DFT results

We ran rVV10 on 1T-VSe2 (P-3m1) and found that its heat of formation is -0.63 eV atom⁻¹.
When RbSc(SeO<sub>3</sub>)<sub>2</sub> (P6<sub>3</sub>mc, No. 186) is calculated with LAK, the heat of formation is -1.93 eV atom⁻¹.
We ran LAK on MgIn2S4 (Imma) and found that its heat of formation is -1.10 eV atom⁻¹.
We ran r²SCAN0 on spinel ZnCo<sub>2</sub>O<sub>4</sub> and found that its heat of formation is -1.66 eV atom⁻¹.
When AuCu3-type YPd<sub>3</sub> is calculated with LDA, the heat of formation is -0.89 eV atom⁻¹. Measurements on YPd3 (Pm-3m) find a formation enthalpy of -316 kJ/mol (direct synthesis calorimetry).
We ran MS2 on Th3Si2 (P4/mbm) and found that its heat of formation is -0.58 eV atom⁻¹. Experiment gives Th3Si2 (P4/mbm) a formation enthalpy of -279.6 kJ/mol (298 K).
When HfAu (P4/nmm, No. 129) is calculated with PBE+D3, the heat of formation is -0.56 eV atom⁻¹.
When pyrite-type RuS<sub>2</sub> is calculated with PBE, the heat of formation is -0.56 eV atom⁻¹. When it is measured, the formation enthalpy is -47 kcal/mol (298 K).
We ran r²SCAN+D4 on chalcopyrite AgAlTe<sub>2</sub> and found that its heat of formation is -0.41 eV atom⁻¹.
When demicheleite-(I) (BiSI) (Pnma) is calculated with LAK, the heat of formation is -0.44 eV atom⁻¹. As measured, it has a formation enthalpy of -121.7 kJ/mol (powder, 298 K, EMF of concentration cells).
We ran PBEsol on KBO<sub>2</sub> (R-3c, No. 167) and found that its heat of formation is -2.33 eV atom⁻¹. Experiment gives KBO2 (R-3c) a formation enthalpy of -2.543 eV/atom (298.15 K).
When LaAuSb2 (P4/nmm) is calculated with AM05, the heat of formation is -0.80 eV atom⁻¹.
When wurtzite GaN (P63mc) is calculated with r²SCAN+D4, the heat of formation is -0.72 eV atom⁻¹. Measurements on it find a formation enthalpy of -0.85 eV/atom.
We ran RPBE on full-Heusler Ru<sub>2</sub>VSi and found that its heat of formation is -0.55 eV atom⁻¹.
When rhombohedral perovskite CsGeCl<sub>3</sub> is calculated with revTPSS, the heat of formation is -1.39 eV atom⁻¹.
We ran MS2 on ScCu2 (I4/mmm) and found that its heat of formation is -0.24 eV atom⁻¹.